Simulation summary

GaBP2 (space group R3m), (0001) biaxial strain, ε = -4.5%; r2SCAN meta-GGA; V/N: 15 Å³/atom
wurtzite GaP (space group P63mc); GGA-PBEsol; V/N: 20 Å³/atom [expt.: GaP (F-43m): volume 20.24 Å³/atom (diffraction)]
matlockite-type BaFCl (space group P4/nmm), +2.4% biaxial strain in the (001) plane; GW (G0W0@PBE); calculated band-gap energy: 8.2 eV
Ag5CuIn2 (space group Pmm2), uniaxially strained by +2% along [010]; GGA-PBE; a-axis length: 4.755 angstrom; lattice constant b: 6.019 angstrom; unit-cell parameter c: 5.124 angstrom; ρ_calc: 9.426 g/cm^3; mean nearest-neighbour distance: 2.911 angstrom; shortest In–X distance (X in the first shell): 2.891 angstrom
CdHgSeTe (space group P3m1), (0001) biaxial strain, ε = -3%; r2SCAN meta-GGA; V/N: 31 Å³/atom
ZnLa2P2Te (space group P-6m2), (0001) biaxial strain, ε = +1.5%; LDA (VWN); calculated Eg (direct): 1.504 eV
Zr4PtZn (space group C2/m), +2% biaxial strain in the (001) plane; PW91; electronic density of states near the Fermi level (within about 0.2 eV): 0.766 states/eV per atom; E(ε) − E(0): 10.22 meV per atom; average in-plane normal stress (+ tensile, − compressive): 3.808 GPa
W (space group Im-3m); CHGNet 0.3.0 (machine-learned potential); V/N: 16 Å³/atom [expt.: volume 15.85 Å³/atom (diffraction)]
Ga2AlSb3 (space group Imm2); HSE06@PBE; calculated Eg (direct): 1.144 eV
Cd5ZnS5Se (space group P2), uniaxially strained by -3% along [001]; r2SCAN meta-GGA; effective mass of electrons: 0.15 mₑ
Li2MnCl4 (space group Cmmm); GGA-PBEsol; magnetic moment per atom: 0.7 μB/atom
ZrMoSe4, sheet; GGA-PBEsol; a-axis length: 3.428 angstrom; lattice constant b: 6.007 angstrom; mean nearest-neighbour distance: 2.568 angstrom; thickness between the outermost atoms: 3.475 angstrom; shortest Zr–X distance (X in the first shell): 2.635 angstrom; maximum distance from Zr to its first-shell neighbors: 2.719 angstrom
SrCaCo2O5 (space group Pmmm), -2.4% biaxial strain in the (001) plane; GGA-PBEsol; calculated band-gap energy: 0.0 eV
In3AlP4 (space group Pmmm); GGA-PBEsol; electronic density of states near the Fermi level (within about 0.2 eV): 0.331 states/eV per atom
Zn5S3Se2 (space group R3m); GGA-PBEsol; harmonic average of the effective mass of holes over crystal directions: 0.349 mₑ
defect chalcopyrite CdGa2Se4 (space group I-4), (001) biaxial strain, ε = -2%; r2SCAN meta-GGA; a-axis length: 5.696 angstrom; unit-cell parameter c: 11.06 angstrom; ρ_calc: 5.253 g/cm^3; mean nearest-neighbour distance: 2.450 angstrom; shortest Cd–X distance (X in the first shell): 2.642 angstrom; maximum distance from Cd to its first-shell neighbors: 2.642 angstrom [expt.: unstrained CdGa2Se4 (defect chalcopyrite, I-4): a = 5.743, c = 10.73 Å (298 K), density 5.32 g/cm³]
BiCuSeO (space group P4/nmm), at 10 GPa; GGA-PBEsol (remark: without LO-TO splitting); highest Γ-point phonon frequency: 456 cm⁻¹
RbGeI3 (space group Pm-3m); r2SCAN meta-GGA; V/N: 42 Å³/atom [expt.: volume 43.07 Å³/atom (diffraction)]
EuZnAlP2 (space group P21/m), +2.25% uniaxial strain along [010]; GGA-PBE; maximum distance from Zn to its first-shell neighbors: 2.553 angstrom; strain averaged over the two transverse directions: -0.631 %
Pt3PdGe2Si2 (space group Pm); PET-MAD-S 1.6 (machine-learned potential); lowest zone-center optical phonon frequency (negative if imaginary): 37.69 cm⁻¹
Ni2Zn3Si (space group Fd-3m), at 9 GPa; GGA-PBE (remark: doubtful); electronic density of states near the Fermi level (within about 0.4 eV): 0.297 states/eV per atom
trigonal Te, +1.5% shear, axes [1-100] and [11-20]; PET-MAD-S 1.6+D3(BJ) (machine-learned potential); lowest zone-center optical phonon frequency (negative if imaginary): 85.61 cm⁻¹
Ba3Bi2O6 (space group I4/mmm); GGA-PBEsol; ρ_calc: 7.328 g/cm^3; mean nearest-neighbour distance: 2.314 angstrom; a-axis length: 4.555 angstrom; unit-cell parameter c: 20.23 angstrom; ⟨d⟩ from the Bi site to its 5 NNs: 2.244 angstrom
MoSiC2 (space group P63mc), (0001) biaxial strain, ε = +1%; GGA-PBEsol; electronic density of states near the Fermi level (within about 0.2 eV): 0.341 states/eV per atom; E(ε) − E(0): 3.268 meV per atom; average in-plane normal stress (+ tensile, − compressive): 4.617 GPa